aluminum tetraoxycarbide (No. 36), +1% strain applied along the [100] axis | SCAN | volume 12.3 Å³/atom; vs experiment: unstrained Al4CO4 (Cmc21): volume 12.46 Å³/atom (diffraction)